Simulation summary

AgSn in Cmcm by PET-OMAD-S (machine-learned potential) (remark: doubtful: it relaxed to a cell whose proportions differ from the given one's by over 8%) → V/N 21 A^3/atom
tetragonal Al₂Pt₂La in P4/mmm, #123 by vdW-DF3-opt2 → V/N 20 A^3/atom
KYRuH6 in F-43m by N12 → V/N 10 A^3/atom
orthorhombic ZrCd₂O₄ in Pbam, #55 by r2SCAN → V/N 13 A^3/atom
tetragonal Sn₂Co in I4/mcm, #140 by PBEsol → V/N 18 A^3/atom; vs measured: volume = 18.42 Å³/atom (diffraction)
cubic Hg₃ZnTe₄ in P4̄3m, #215 by PBEsol+D3 → V/N 32 A^3/atom
tetragonal BeCd₂S₂Te in I4̄m2, #119 by r2SCAN → V/N 24 A^3/atom
trigonal HgCdMgTe₃ in P3m1, #156 by PET-OMat-S (machine-learned potential) → V/N 36 A^3/atom
Nb2V3Fe in R-3m, -3% biaxial strain in the (0001) plane by r2SCAN → V/N 14 A^3/atom
monoclinic Rh₁₀ScZr in C2/m, #12 by r2SCAN+SOC → V/N 15 A^3/atom
tetragonal SnGeO₄ in I4̄m2, #119, -1% isotropic strain within the (001) plane by rigid-ion Morse (force field) → V/N 12 A^3/atom
Hf2CSe in P63/mmc by BLYP → V/N 17 A^3/atom